{"compound": "ordered ZnS₀.₅Se₀.₅", "space_group": "No. 156", "system": "biaxially strained by -3.6% in the (0001) plane", "method": "PBEsol", "mean atomic volume [Å3/atom]": 20}
{"compound": "HfO₇TiY₂", "space_group": "No. 8", "method": "PBEsol", "mean atomic volume [Å3/atom]": 15}
{"compound": "MoSi₆Ta₂", "space_group": "No. 21", "method": "MACE-MPA-0 (machine-learned potential)", "mean atomic volume [Å3/atom]": 14}
{"compound": "Ni3Sn2Sb2", "space_group": "Cm", "system": "+2% biaxial strain in the (001) plane", "method": "LDA", "mean atomic volume [Å3/atom]": 18}
{"compound": "Cl₆CsKTe", "space_group": "No. 216", "system": "+2% [110] uniaxial strain", "method": "PET-MAD-S 1.6 (machine-learned potential)", "mean atomic volume [Å3/atom]": 31}
{"compound": "BMn₃V₃", "space_group": "No. 227", "method": "PBE", "mean atomic volume [Å3/atom]": 12}
{"compound": "AgBi₂CuNi₄", "space_group": "No. 6", "method": "PBE", "mean atomic volume [Å3/atom]": 17}
{"compound": "AuAg2Sn3", "space_group": "Fmm2", "system": "-3% uniaxial strain along [100]", "method": "PBEsol", "mean atomic volume [Å3/atom]": 21}
{"compound": "As₂Ni₃O₈", "space_group": "No. 64", "observed": "volume = 10.51 Å³/atom (diffraction)", "method": "PBE+U", "mean atomic volume [Å3/atom]": 11}
{"compound": "LiO₃Ta", "space_group": "No. 15", "system": "biaxially strained by -3% in the (100) plane", "observed": "unstrained LiO3Ta (R3c): volume = 10.57 Å³/atom (293 K, diffraction)", "method": "PBE", "mean atomic volume [Å3/atom]": 12}
{"compound": "BaCu", "space_group": "No. 194", "method": "PBE+SOC", "mean atomic volume [Å3/atom]": 36}
{"compound": "AgF₄V", "space_group": "No. 15", "method": "PBE+U", "mean atomic volume [Å3/atom]": 15}